Calculated properties

Calculations on SnCr₂Se₅ (C2/m) with r2SCAN+rVV10 yield a V/N of 22.6 Å³/atom.

With r²SCAN, we obtain for Ni₂YC₂ (Cm) a V/N of 11.8 Å³/atom.

With r²SCAN, we obtain for V₂Nb₃Te₄ (Cm) a V/N of 23.0 Å³/atom.

Measurements on Cu2As2O7 (C2/c) find a volume of 12.40 Å³/atom (293 K, diffraction). Calculations on Cu2As2O7 (C2/m) with r2SCAN+U yield a V/N of 12.3 Å³/atom.

With r2SCAN+rVV10, we obtain for TiMnAuP (P4/nmm) a V/N of 15.0 Å³/atom.

With r²SCAN, we obtain for Mo3Al4B2 (P-3m1) a V/N of 13.7 Å³/atom.

Calculations on Cu₅TeS₄ (Pm) with r²SCAN yield a V/N of 18.4 Å³/atom.

Calculations on MoLaSr (I4/mmm) with r²SCAN yield a V/N of 31.7 Å³/atom.

Calculations on Mo₃AlN₅ (Pca2₁) with r²SCAN yield a V/N of 10.1 Å³/atom.

With HSE06, we obtain for Na5Cd2InZr2O10 (C2/m) a V/N of 12.7 Å³/atom.

Calculations on Al₂Mn₃Re₃Y₂B₂ (Cm) with r²SCAN yield a V/N of 15.5 Å³/atom.

Calculations on CoThSi (I4₁md) with r²SCAN yield a V/N of 19.3 Å³/atom.